Simulation summary

With r2SCAN+U, we obtain for KNaV4O9·2H2O [C2/c] an elastic tensor component C46 of -1.3 GPa.
Calculations on potassium cerium cobalt oxide (K₂Ce₂CoO₆) [No. 12] with hybrid DFT (HSE06) yield a calculated energy gap of 3.50 eV.
Calculations on Ni₂RhPd intermetallic [No. 47] with DFT (r2SCAN) yield an absorptive part of the interband relative permittivity at 0.5 eV of 88, an absorptive part of the interband relative permittivity at 0.75 eV of 81, an absorptive part of the interband relative permittivity at 1 eV of 53, an absorptive part of the interband relative permittivity at 1.25 eV of 41, an absorptive part of the interband relative permittivity at 1.5 eV of 37 and an absorptive part of the interband relative permittivity at 2 eV of 23.
Calculations on tantalum platinum selenide (TaPtSe₅) [No. 63] with r2SCAN+rVV10 yield a Bader volume averaged over Pt sites of 17.6 Å3, a Bader volume averaged over Ta sites of 12.7 Å3 and a Bader volume averaged over Se sites of 25.8 Å3.
With DFT (r2SCAN), we obtain for tungsten cobalt phosphide (W₂Co₃P) [No. 194] a Co–P nearest-neighbor distance of 2.27 Å and a W–Co nearest-neighbor distance of 2.65 Å.
Calculations on C₂₀H₃₂Cl₂CuN₄O₁₂ [No. 2] with hybrid DFT (HSE06) yield a calculated minimum direct energy gap of 2.66 eV.
Calculations on NiBe₂Yb₂Si₂O₁₀ [No. 14] with r2SCAN+U yield an E_hull of 0.0 meV/atom, a calculated density of 6.23 g/cc and a formation enthalpy with spin-orbit coupling of -3.080 eV per atom.
With DFT (r2SCAN), we obtain for copper indium gallium oxide (Cu₂InGaO₄) [No. 164] a principal component of the electric field gradient at the copper site of -8.28 ×10²¹ V/m², an EFG asymmetry parameter η at the Cu site of 0.00, a modulus of the copper nuclear quadrupole coupling e²Qq/h of 44.0 MHz, a highest Cu NQR frequency of 22.0 MHz, a principal component of the electric field gradient at the indium site of 3.04 ×10²¹ V/m² and an EFG asymmetry parameter η at the In site of 0.00.
Calculations on barium aluminum plutonium sulfide (Ba₂AlPuS₅) [No. 36] with r2SCAN+rVV10 yield an electron occupation of the 5p subshell per barium atom of 6.0, an occupied Ba 5p band centre relative to the VBM of -12.93 eV, an electron occupation of the 3p subshell per aluminum atom of 1.6, an electron occupation of the 6d subshell per plutonium atom of 2.1, an electron occupation of the 5f subshell per plutonium atom of 5.3 and an occupied Pu 5f band centre relative to the VBM of -0.63 eV.
With r2SCAN with spin–orbit coupling, we obtain for PbZrO₃ (lead zirconium oxide) [No. 74] a spin splitting ΔE_VB of 0.00 meV, a k-linear spin-splitting coefficient of the valence band of 0.00 eV Å, a conduction-band spin splitting Δ_c of 0.00 meV and a spin-splitting parameter α of the conduction band of 0.00 eV Å.
With r2SCAN+rVV10, we obtain for BaTeSe₂ [No. 21] a spectral width of the hyperbolic regime of 0.77 eV and a ⟨ε_2^inter⟩ (800–2500 nm) of 7.0.
Calculations on Er₄Te₄O₂₆S₄ [No. 2] with DFT (r2SCAN) yield a mean Bader effective charge Q_B of Er of 2.34 e, a mean Bader effective charge Q_B of Te of 2.43 e, a mean Bader effective charge Q_B of S of 4.14 e and a mean Bader effective charge Q_B of O of -1.37 e.
With DFT (r2SCAN), we obtain for Y₄NiPd₃ intermetallic [No. 6] a reflectivity for light of wavelength 450 nm of 47 %, a reflectivity for light of wavelength 550 nm of 52 %, a reflectivity for light of wavelength 633 nm of 53 % and a reflectivity for light of wavelength 650 nm of 54 %.
With hybrid DFT (HSE06), we obtain for sodium nickel manganese oxide (Na₂Ni₂MnO₆) [No. 12] a maximum absolute site-projected moment within Mn spheres of 2.63 Bohr magnetons, a maximum absolute site-projected moment within Ni spheres of 0.92 Bohr magnetons and a maximum absolute site-projected moment within O spheres of 0.12 Bohr magnetons.
Calculations on ZrCu2P2 [P-3m1] with DFT (r2SCAN) yield a Bader volume averaged over Zr sites of 13.3 Å3, a Bader volume averaged over Cu sites of 12.2 Å3 and a Bader volume averaged over P sites of 19.6 Å3.
Calculations on Sc3Ni7Al2 [R-3m] with DFT (r2SCAN) yield a ħω_p of 3.53 eV, a Fermi velocity v_F (rms) of 2.92 ×10⁵ m/s, a ρλ of 12.3 ×10⁻¹⁶ Ω m², a ħω_p,min of 2.65 eV, a largest principal plasma frequency of 4.83 eV and a best-axis ρλ of 7.05 ×10⁻¹⁶ Ω m².
With DFT (r2SCAN), we obtain for barium platinum copper antimonide (Ba₂Pt₃CuSb₄) [No. 115] a ħω_p of 3.83 eV, a Fermi velocity v_F (rms) of 5.16 ×10⁵ m/s, a ρλ of 19.8 ×10⁻¹⁶ Ω m², a ħω_p,min of 2.45 eV, a largest principal plasma frequency of 4.35 eV and a best-axis ρλ of 15.4 ×10⁻¹⁶ Ω m².
Calculations on RbCuAsSe3 [P21/m] with r2SCAN+rVV10 yield a Cu–Se nearest-neighbor distance of 2.41 Å, an As–Se nearest-neighbor distance of 2.52 Å and a Rb–Se nearest-neighbor distance of 3.44 Å.
With hybrid DFT (HSE06), we obtain for potassium calcium uranium oxide (K₃Ca₂UO₆) [No. 12] a calculated energy gap of 4.03 eV.
With DFT (r2SCAN), we obtain for Sr₂Au₃ZnIn₄ intermetallic [No. 115] a lightness in the CIE L*a*b* color space of 87, a CIELAB red-green coordinate a* of -6, a b* (CIELAB color) of 15 and a chroma C* of 16.
Calculations on barium magnesium fluoride (BaMg₂F₆) [No. 123] with hybrid DFT (HSE06) yield a calculated energy gap of 9.39 eV.
Calculations on Y₃PtCu₃ intermetallic [No. 44] with DFT (r2SCAN) yield a V/N of 20.8 A^3/atom.
With DFT (r2SCAN), we obtain for NbAs [P63/mmc] a calculated energy gap of 0.00 eV. In experiments on NbAs (I41md), the band gap is 0 eV (metallic, no gap).
Calculations on Tl₂SnCl₆ (thallium hexachlorostannate) [No. 225] with r2SCAN+rVV10 shifted to the HSE06 gap yield a threshold energy for direct absorption of 10 per micrometer of 4.92 eV, a linear absorption coefficient (direct transitions, 589 nm) of 0.00 per μm and an ideal PCE at 0.5 μm absorber thickness (direct transitions only) of 0.0 %.
Calculations on CuCsSbSe₃ [No. 11] with r2SCAN+rVV10 yield a ħω_p of 1.55 eV, a Fermi velocity v_F (rms) of 2.18 ×10⁵ m/s, a ρλ of 49.5 ×10⁻¹⁶ Ω m², a ħω_p,min of 0.47 eV, a largest principal plasma frequency of 1.88 eV and a best-axis ρλ of 30.3 ×10⁻¹⁶ Ω m².
With r2SCAN+rVV10, we obtain for V₄SiTe₈ [No. 216] a Bader volume averaged over V sites of 11.9 Å3, a Bader volume averaged over Si sites of 19.1 Å3 and a Bader volume averaged over Te sites of 33.9 Å3.
With hybrid DFT (HSE06), we obtain for KCuRe2O8 [P-3] a calculated energy gap of 2.50 eV.
With DFT (r2SCAN), we obtain for V₃Al₂ intermetallic [No. 15] an absorptive part of the interband relative permittivity at 3 eV of 18 and an absorptive part of the interband relative permittivity at 5 eV of 7.1.
Calculations on NbFe₂Ru intermetallic [No. 216] with DFT (r2SCAN) yield a reflectivity for light of wavelength 450 nm of 56 %, a reflectivity for light of wavelength 550 nm of 55 %, a reflectivity for light of wavelength 633 nm of 56 % and a reflectivity for light of wavelength 650 nm of 57 %.
With DFT (r2SCAN), we obtain for ZrOSe [P4/nmm] a density-of-states mass of conduction electrons of 0.49 m0, an effective density of states for electrons at T = 300 K of 8.6e+18 cm^-3, a splitting between the lowest and second-lowest conduction bands of 0.42 eV, a hole effective mass of 0.54 m0, an effective hole mass for density of states calculations of 0.94 m0 and an effective density of states in the valence band at 300 K of 2.3e+19 cm^-3.
With r2SCAN+rVV10, we obtain for Sr2Eu2P2O [I4/mmm] an absorptive part of the interband relative permittivity at 0.5 eV of 12, an absorptive part of the interband relative permittivity at 0.75 eV of 6.8, an absorptive part of the interband relative permittivity at 1 eV of 5.9, an absorptive part of the interband relative permittivity at 1.25 eV of 6.3, an absorptive part of the interband relative permittivity at 1.5 eV of 4.2 and an absorptive part of the interband relative permittivity at 2 eV of 2.7.
With DFT (r2SCAN), we obtain for Ba₃YIn₄ intermetallic [No. 123] a resistivity × MFP, worst axis of 38.7 ×10⁻¹⁶ Ω m².